DFT results

Within rVV10, kieserite-type FeSO4·H2O is found to have an elastic stiffness constant C33 of 70.2 GPa, an elastic stiffness constant C44 of 25.4 GPa and an elastic stiffness constant C66 of 26.6 GPa. Within HSEsol, barium nickel tantalate (P-3m1, no. 164) is found to have a V/N of 13 Å^3/atom. In the lab, it shows a volume of 13.53 Å³/atom (diffraction). Within DFT-HSE06, tetragonal europium orthovanadate (I4_1/amd, no. 141) is found to have a calculated E_gap of 3.4 eV. Within BLYP, AlB2-type scandium diboride is found to have a bulk modulus of 181 GPa. When it is measured, the bulk modulus is 196 GPa (powder, high-pressure X-ray diffraction). Within r2SCANh, MnGeO3 (Pbca) (remark: in its own antiferromagnetic order) is found to have a magnetic moment of 0.0 Bohr magnetons per atom. Within optB86b-vdW, titanium monoboride (Pnma, no. 62) is found to have a heat of formation of -0.9 eV/atom. In experiments on it, the formation enthalpy is -0.8665 eV/atom (SHS calorimetry). Within PBE0, cubic strontium titanate is found to have a lattice constant a of 3.894 Å. Experiment gives it a = 3.9 Å (cubic perovskite, ceramic, 298 K, powder XRD). Within optB86b-vdW, MgCu2-type TmPt2 is found to have a lattice constant a of 7.592 Å. When it is measured, a = 7.556 Å (MgCu2 type (C15)). Within DFT-HSE06, potassium lead chloride (P2_1/c, no. 14) (r2SCAN+rVV10 optimized structure) (remark: it relaxed far from the starting structure) is found to have a calculated E_gap of 4.6 eV. Experimentally, KPb2Cl5 (P21/c) has a band gap of 4.79 eV (monoclinic). Within r2SCAN+rVV10, orthorhombic chromium arsenide is found to have an elastic stiffness constant C33 of 153 GPa, an elastic stiffness constant C44 of 104 GPa and an elastic stiffness constant C66 of 56.6 GPa. Within PBE+D3, Cr5Ge3 (I4/mcm, no. 140) is found to have a m_spin(Cr) of 0.71 μB. Heusler Ni2ZrAl was studied in rVV10, where its V/N equals 15 Å^3/atom. Cs2In2(Te4O10)(TeO3)2 (P-1, no. 2) was studied in AM05, where its V/N equals 19 Å^3/atom. As measured, it has a volume of 17.95 Å³/atom (298 K, diffraction). Zr2Co (I4/mcm, no. 140) was studied in vdW-DF3-opt2, where its V/N equals 18 Å^3/atom. Experimentally, it has a volume of 18.62 Å³/atom (diffraction). NiAs-type manganese arsenide was studied in DFT-HSE06, where its m_spin(Mn) equals 4.19 μB and its m_spin(As) equals 0.27 μB. Experimentally, it has an ordered moment of 3.4 μB (NiAs type, for Mn) and an ordered moment of 0.23 μB (NiAs type, for As, antiparallel to Mn moment, ferromagnetic state, neutron diffraction). cubic Laves phase NdIr2 was studied in revPBE, where its heat of formation equals -0.7 eV/atom. Measurements on it find a formation enthalpy of -203 kJ/mol (give or take 0.016, by direct synthesis calorimetry).